First-principles data

Compound, Symmetry, Functional, Volume [Å3/atom], experiment
Ca6SnSiO2, #51, DFT-HSE06, 21.7, -
Cu3Co2Pt4, C2/m, MACE-MPA-0 (machine-learned potential), 13.5, -
SnPtO4, #12, r2SCAN+D3(BJ), 12.1, -
Ca2BiPO6, #36, DFT-PBEsol, 13.9, -
Sr2Zn6In, #164, DFT-HSE06, 22.0, -
BaCaSr2Cd4, Pm, DFT-PBEsol, 35.8, -
Sc2Mo2C3, #2, DFT-PBEsol, 12.7, -
Ca2AuO2Cl, R-3m, DFT-PBEsol, 18.5, -
Pt2Co5Cu, Cmmm, DFT-PBEsol, 11.8, -
Ba6MgPbO2, #225, DFT-PBEsol, 32.3, -
Ag2GeS3, #44, DFT-PBEsol, 21.6, Ag2GeS3 (Cmc21): volume 22.06 Å³/atom (diffraction)
Sn2GeSi, I-42d, DFT-PBEsol, 27.8, -
Zr3Ir, #223, DFT-r2SCAN, 19.7, Zr3Ir (I-42m): volume 20.59 Å³/atom (diffraction)
FeCo2Pt, #119, DFT-PBEsol, 11.9, -
GaSiO3, #162, DFT-r2SCAN, 11.5, -
delta-Ni2Al3, #164, DFT-PBEsol, 13.5, -